antifluorite Na2O, external pressure of 7.5 GPa by DFT (PBEsol) → B0 80 GPa [measured: Na2O (Fm-3m) at ambient pressure: bulk modulus 55.6 GPa (synchrotron powder X-ray diffraction in a diamond anvil cell)]
C15 LaRh2 in Fd-3m, on the lattice of LaPt2 by DFT (PBEsol) → product of resistivity and electron mean free path, averaged over directions 17.97 10⁻¹⁶ Ω m², polycrystalline Poisson's ratio ν (Hill average) 0.347, longitudinal sound speed in the polycrystalline material 4.072 km s⁻¹, polycrystalline shear wave velocity 1.972 km s⁻¹, elastic Debye temperature θD 245.6 K
MoVTiC2 in R3m by DFT (PBEsol) → mean atomic volume 10.9 A^3/atom
Al3SbAs2 in I-4m2 by vdW-DF-cx (remark: without LO-TO splitting) → highest phonon wavenumber at q = 0 (without LO–TO splitting) 366 1/cm
otavite (CdCO3) by DFT (PBEsol) → static dielectric constant κ 10.1
Ti2HfC3 in I4/mmm by DFT (PBEsol) → B0 256 GPa
AlMoNbC in P-6m2 by DFT (PBEsol) → ρ(300 K) 20.4 μΩ·cm
BeLiSb in P4/nmm by mBJ → directionally averaged hole effective mass (harmonic mean) 0.257 m_e